First-principles data

Q: What does HSE06 give for iron monoaluminide (FeAl) (space group #221) (remark: without LO-TO splitting)?
A: The top zone-centre optical mode is 336 cm^-1.

Q: What does PBEsol give for LiI2 (space group #2) (remark: without LO-TO splitting)?
A: The top zone-centre optical mode is 312 cm^-1.

Q: What does PET-OMat-S (machine-learned potential) give for ordered AlAs0.5Sb0.5 (space group #21) (remark: without LO-TO splitting)?
A: The top zone-centre optical mode is 354 cm^-1.

Task: estimate the r²SCAN result for Mo2RhCo (space group Pmmm) (+2.4% uniaxial strain along [001]) (remark: without LO-TO splitting).
Answer: top zone-centre optical mode 218 cm^-1

Task: estimate the PET-OMat-S (machine-learned potential) result for ordered Sc0.4In0.6N (space group #44) (remark: without LO-TO splitting).
Answer: top zone-centre optical mode 598 cm^-1

Q: What does HSE06 give for chalcopyrite silver gallium diselenide (remark: without LO-TO splitting)?
A: The top zone-centre optical mode is 241 cm^-1.
In the lab, it shows a highest zone-centre phonon of 252 cm⁻¹ (by infrared spectroscopy).

Task: estimate the GFN1-xTB (tight binding) result for InAl4P3As2 (space group #119) (fixed InGa4P3As2 cell) (remark: without LO-TO splitting).
Answer: top zone-centre optical mode 381 cm^-1

Task: estimate the HSE06 result for Ca2BiBr (space group #166) (under uniaxial strain of -1% in the [0001] direction) (remark: without LO-TO splitting).
Answer: top zone-centre optical mode 199 cm^-1

Q: What does r²SCAN give for SrAg2Se2 (space group #164) (remark: without LO-TO splitting)?
A: The top zone-centre optical mode is 165 cm^-1.

Q: What does HSE06 give for Ba2Hg3Ga (space group Pmm2) (remark: without LO-TO splitting)?
A: The top zone-centre optical mode is 134 cm^-1.

Q: What does optB88-vdW give for ZrZnAl2 (space group P4/mmm) (on the lattice of ZrAuAl2) (remark: without LO-TO splitting)?
A: The top zone-centre optical mode is 295 cm^-1.

Q: What does PBEsol give for NaAlSe2 (space group #140) (remark: without LO-TO splitting)?
A: The top zone-centre optical mode is 399 cm^-1.

Q: What does HSE06 give for SrLaAuGa (space group #216) (fixed CaLaAuGa cell) (remark: without LO-TO splitting)?
A: The top zone-centre optical mode is 144 cm^-1.

Task: estimate the EAM (force field) result for Ti2ZrAl5 (space group #139) (remark: without LO-TO splitting).
Answer: top zone-centre optical mode 275 cm^-1

Q: What does LDA give for Mg3SeTe2 (space group I-4m2) (remark: without LO-TO splitting)?
A: The top zone-centre optical mode is 310 cm^-1.

Task: estimate the PET-OMat-S (machine-learned potential) result for Ti2Mo2C3 (space group C2/m) (remark: without LO-TO splitting).
Answer: top zone-centre optical mode 708 cm^-1

Q: What does PET-OMat-S (machine-learned potential) give for TaPd2Cu (space group I4/mmm) (remark: without LO-TO splitting)?
A: The top zone-centre optical mode is 215 cm^-1.

Task: estimate the HSE06 result for KNa2P (space group #59) (remark: without LO-TO splitting).
Answer: top zone-centre optical mode 234 cm^-1

Q: What does PBEsol give for Cs2PbI4 (space group #12) (remark: without LO-TO splitting)?
A: The top zone-centre optical mode is 93 cm^-1.

Q: What does r²SCAN give for Au2CdI4 (space group #121) (fixed Ag2CdI4 cell) (remark: without LO-TO splitting)?
A: The top zone-centre optical mode is 135 cm^-1.

Q: What does PBEsol give for magnesium sulphate (MgSO4) (space group #63) (remark: without LO-TO splitting)?
A: The top zone-centre optical mode is 1251 cm^-1.
Experiment gives MgSO4 (Pnma) a highest zone-centre phonon of 1256 cm⁻¹ (powder, Raman spectroscopy).

Q: What does HISS give for Nb3Fe (space group #225) (fixed Nb3Ru cell) (remark: without LO-TO splitting)?
A: The top zone-centre optical mode is 238 cm^-1.

Q: What does GFN1-xTB (tight binding) give for In4PAs2Sb (space group #111) (remark: without LO-TO splitting)?
A: The top zone-centre optical mode is 318 cm^-1.

Q: What does PET-OMat-S (machine-learned potential) give for Ga5AlP4As2 (space group P3m1) (+1% uniaxial strain along [11-20]) (remark: without LO-TO splitting)?
A: The top zone-centre optical mode is 429 cm^-1.

Task: estimate the MACE-MPA-0 (machine-learned potential) result for ZrSn3S5Se3 (space group #160) (remark: without LO-TO splitting).
Answer: top zone-centre optical mode 302 cm^-1

Q: What does PBEsol give for Ba2AsCl (space group P4/mmm) (remark: without LO-TO splitting)?
A: The top zone-centre optical mode is 152 cm^-1.

Task: estimate the PBEsol result for beta1-Cu3Al (space group #225) (under biaxial strain of +1% in the (111) plane) (remark: without LO-TO splitting).
Answer: top zone-centre optical mode 301 cm^-1

Task: estimate the PBEsol result for MgIr2In (space group #123) (remark: without LO-TO splitting).
Answer: top zone-centre optical mode 307 cm^-1

Task: estimate the r²SCAN result for CaCuF4 (space group #14) (remark: without LO-TO splitting).
Answer: top zone-centre optical mode 505 cm^-1

Q: What does r²SCAN give for NaLiAu2F8 (space group #12) (under biaxial strain of +2.4% in the (001) plane) (remark: without LO-TO splitting)?
A: The top zone-centre optical mode is 598 cm^-1.

Q: What does PBEsol give for beryllium sulphide (BeS) (space group #136) (remark: without LO-TO splitting)?
A: The top zone-centre optical mode is 630 cm^-1.

Task: estimate the r²SCAN+D3(BJ) result for BiInSe3 (space group R3m) (remark: without LO-TO splitting).
Answer: top zone-centre optical mode 195 cm^-1